First-principles data

silicon carbide (space group No. 160); r2SCAN meta-GGA; average volume per atom: 10.7 A^3/atom [experiment: SiC (P3m1): volume = 10.34 Å³/atom (diffraction)]
B2 nickel monoaluminide (space group No. 221), Al-site Ge, 1 in 16; DFT (PBEsol); energy of substitution: 0.88 eV
niobium carbide, (001)-oriented film, about 11 Å thick; DFT (PBEsol); electron work function: 3.80 eV
KLaTi2O6 (space group No. 121); DFT (PBE); average volume per atom: 12.1 A^3/atom
SnSi5Ge3C3 (space group No. 6); DFT-LDA (remark: doubtful: it includes the strain energy of another functional's geometry); formation enthalpy: 0.27 eV per atom
HfZrTi2Si8 (space group No. 8), Ti-site vanadium, 1 in 4; DFT-LDA; density of states within about 0.4 eV of the Fermi energy: 0.362 states/eV per atom
MgCd2Zn3O6 (space group No. 8), neutral O-site vacancy (site 1 of 6), 36-atom cell; HSE06+D3(BJ); calculated maximum bandgap in the neighbourhood of the Fermi energy: 2.500 eV; calculated ε(lowest unoccupied) − ε(highest occupied): 2.500 eV
CaZn2Sb2 (space group No. 164), (11-20) facet, 4.4 Å film; DFT-LDA; mean nearest-neighbor separation: 2.695 angstrom; slab thickness between the outermost nuclei: 2.748 angstrom; separation of the closest pair of atoms: 2.602 angstrom
ordered Sn0.5Ge0.5S2 (space group No. 10); PBE+D3 (remark: doubtful: it includes the strain energy of another functional's geometry); formation enthalpy: -0.38 eV per atom
HfZr2TiO8 (space group No. 82), neutral Cu in an interstitial position, 24-atom cell, from the pure elements; DFT (PBEsol) (remark: doubtful: it includes the strain energy of another functional's geometry); E_f: 4.08 eV
TiSnPtSe6 (space group No. 8); PET-OMat-S+D3(BJ) (machine-learned potential); formation enthalpy: -0.59 eV per atom
ordered W0.5Mo0.5S2 (space group No. 51), freestanding sheet, 2 layers; rev-vdW-DF2; cleavage energy: 0.38 J m⁻²